DFT results

cubic CaTiO3
functional: PET-MAD-S 1.6 (machine-learned potential)
lowest optical phonon frequency at Γ (imaginary shown as negative): -127.3 1/cm

Ga5N4As in R3m
functional: PET-MAD-S 1.6 (machine-learned potential)
GH: 71.92 GPa
isotropic Young's modulus in the Voigt–Reuss–Hill (VRH) scheme: 185.4 GPa
stiffness matrix element C11: 245.1 GPa
stiffness matrix element C12: 101.0 GPa
stiffness matrix element C13: 80.50 GPa
stiffness matrix element C33: 304.9 GPa

Cs5AgCl4 in I4/mmm, +1.6% [001] uniaxial strain, lateral dimensions fixed
functional: r2SCAN meta-GGA
remark: without LO-TO splitting
highest phonon wavenumber at q = 0 (without LO–TO splitting): 127 1/cm

Nb3Cu in Pm-3n
functional: PET-OMAD-S (machine-learned potential)
heat of formation: 0.1 eV/atom

TeBr3 in Cm, under an applied pressure of 1.5 GPa
functional: HSE06+D3
theoretical lowest direct bandgap: 2.944 eV

GeO2 in I-4
functional: r2SCAN meta-GGA
cell volume per atom: 17 Å3/atom
measured: GeO2 (P42/mnm): volume 9.22 Å³/atom (diffraction)

Si3Ge7 in R3m
functional: DFT (PBEsol)
cell volume per atom: 22 Å3/atom

Cs2NaTa3O9 in P-3m1
functional: r2SCAN meta-GGA
average electron effective mass: 0.43 m_e

Cu2CdGeSTe3 in Cm
functional: HISS
theoretical lowest direct bandgap: 1.277 eV
harmonic average of the effective mass of holes over crystal directions: 0.256 m_e

Sn3PbTe4 in Pm-3m
functional: DFT (PBEsol)
GH: 30.02 GPa
isotropic Young's modulus in the Voigt–Reuss–Hill (VRH) scheme: 74.36 GPa
highest zone-center phonon frequency of the computed cell: 95.54 1/cm
mixing energy relative to PbTe and SnTe in the Fm-3m structure: 5.313 meV per atom
isotropic Poisson ratio (VRH): 0.238
isotropic aggregate VP: 3.521 km s⁻¹

CoSi in Immm
functional: WC
electronic density of states near the Fermi level (within about 0.2 eV): 0.550 states/eV per atom
average vF: 3.044 10⁵ m/s

Cu6ZnGe in P-6m2
functional: DFT (PBEsol)
lowest optical phonon frequency at Γ (imaginary shown as negative): 104.7 1/cm
basal-plane resistivity due to electron-phonon scattering at 300 K: 7.911 uOhm cm
300 K lattice-scattering resistivity along c: 5.158 uOhm cm
e-ph coupling constant: 0.279
electronic mean free path at T = 300 K: 14.22 nm

AuAlS2 in R-3m
functional: HSE06+BSE
BSE refractive index at 589 nm: 3.059

Ba2Bi2O7 in Imma
functional: HSE06 hybrid DFT
heat of formation: -1.6 eV/atom

tetragonal zircon BiVO4 in I41/amd
functional: mBEEF
cell volume per atom: 14 Å3/atom
measured: volume 14.63 Å³/atom (diffraction)

HfSeTe in P3m1, under an applied pressure of 3 GPa
functional: DFT-LDA
cell volume per atom: 24 Å3/atom

HfZrO4 in Cmmm, under an applied pressure of 9 GPa
functional: DFT (PBEsol)
cell volume per atom: 12 Å3/atom

CsRbHfCl4Br2 in I-4m2
functional: r2SCAN+rVV10
heat of formation: -2.3 eV/atom

InGaAlAs3 in P3m1, under uniaxial strain of -1.5% in the [0001] direction
functional: DFT (PBEsol)
elastic strain energy: 1.996 meV per atom
σ_uniaxial (tensile > 0): -1.717 GPa

BaPbCdO2Br2 in Cm
functional: HSEsol
lowest optical phonon frequency at Γ (imaginary shown as negative): 55.82 1/cm

CsKSn2O3 in C2, constrained to the CsKPb2O3 lattice
functional: PBEsol+D3
theoretical lowest direct bandgap: 1.335 eV

La3RuZn2 in P4/mmm
functional: HISS
remark: without LO-TO splitting
highest phonon wavenumber at q = 0 (without LO–TO splitting): 143 1/cm

TaMo2S5Se in P3m1
functional: DFT-LDA
theoretical Eg: 0.0 eV

Cd2Zr2Zn in I4/mmm
functional: DFT-LDA
electronic density of states near the Fermi level (within about 0.2 eV): 0.653 states/eV per atom